{"formula": "Ag2AsKO4", "sg": "I-42m, No. 121", "xc": "HSEsol", "calculated direct gap E_g^dir [eV]": 2.66, "calculated band gap in the presence of spin-orbit coupling [eV]": 1.75, "density ρ [g cm⁻³]": 5.46, "decomposition energy ΔE_d (compound minus competing phases) [meV atom⁻¹]": -20}
{"formula": "AgHg2GaSe2S2", "sg": "Cm", "xc": "HSEsol", "calculated direct gap E_g^dir [eV]": 0.55, "density ρ [g cm⁻³]": 6.78, "decomposition energy ΔE_d (compound minus competing phases) [meV atom⁻¹]": 92}
{"formula": "actinium sesquisulfide", "sg": "R-3c, No. 167", "xc": "HSE06", "calculated direct gap E_g^dir [eV]": 4.05}
{"formula": "germanium(II) iodide", "sg": "R-3m, No. 166", "xc": "HSE06", "calculated direct gap E_g^dir [eV]": 2.61, "experimental value": "GeI2 (P-3m1): band gap 2.59 eV (optical measurement)"}
{"formula": "Rb3YF6", "sg": "P21/c", "xc": "r2SCAN0", "calculated direct gap E_g^dir [eV]": 9.75, "density ρ [g cm⁻³]": 3.70, "decomposition energy ΔE_d (compound minus competing phases) [meV atom⁻¹]": 9}
{"formula": "BeTe4Zn3", "sg": "P-43m, No. 215", "xc": "HSE06", "calculated direct gap E_g^dir [eV]": 2.81}
{"formula": "BeHg3Se4", "sg": "P-43m, No. 215", "xc": "HSE06", "calculated direct gap E_g^dir [eV]": 0.85}
{"formula": "NO3PSr2", "sg": "Pnma, No. 62", "xc": "HSE06", "calculated direct gap E_g^dir [eV]": 5.32, "calculated band gap in the presence of spin-orbit coupling [eV]": 5.32}
{"formula": "Cl3SrTl", "sg": "Cmcm, No. 63", "xc": "HSE06", "calculated direct gap E_g^dir [eV]": 5.15, "calculated band gap in the presence of spin-orbit coupling [eV]": 4.69}
{"formula": "As2S5", "sg": "Pccn", "xc": "HSE06", "calculated direct gap E_g^dir [eV]": 3.11, "calculated band gap in the presence of spin-orbit coupling [eV]": 3.10, "density ρ [g cm⁻³]": 2.02, "decomposition energy ΔE_d (compound minus competing phases) [meV atom⁻¹]": 44, "experimental value": "As2S5 (amorphous): optical gap 2.2 eV (optical absorption edge)"}
{"formula": "BeGeLi2Se4", "sg": "I-4, No. 82", "xc": "r²SCAN", "calculated direct gap E_g^dir [eV]": 2.71}
{"formula": "spinel ZnGa2O4", "sg": "Fd-3m", "xc": "HSE06", "calculated direct gap E_g^dir [eV]": 4.60, "calculated band gap in the presence of spin-orbit coupling [eV]": 4.38, "density ρ [g cm⁻³]": 6.17, "decomposition energy ΔE_d (compound minus competing phases) [meV atom⁻¹]": -51, "experimental value": "density 6.08 g/cm³ (spinel, X-ray density)"}
{"formula": "AgMgAlTe3", "sg": "Cm", "xc": "r2SCAN+rVV10", "calculated direct gap E_g^dir [eV]": 1.28}
{"formula": "BaCuS3Y", "sg": "Cmcm, No. 63", "xc": "r2SCANh", "calculated direct gap E_g^dir [eV]": 2.27, "calculated band gap in the presence of spin-orbit coupling [eV]": 2.05, "density ρ [g cm⁻³]": 4.62, "decomposition energy ΔE_d (compound minus competing phases) [meV atom⁻¹]": -58}
{"formula": "potassium trithiostannate", "sg": "P-1, No. 2", "xc": "HSE06", "calculated direct gap E_g^dir [eV]": 3.37}
{"formula": "thortveitite (scandium pyrosilicate)", "xc": "HSE06", "calculated direct gap E_g^dir [eV]": 6.62}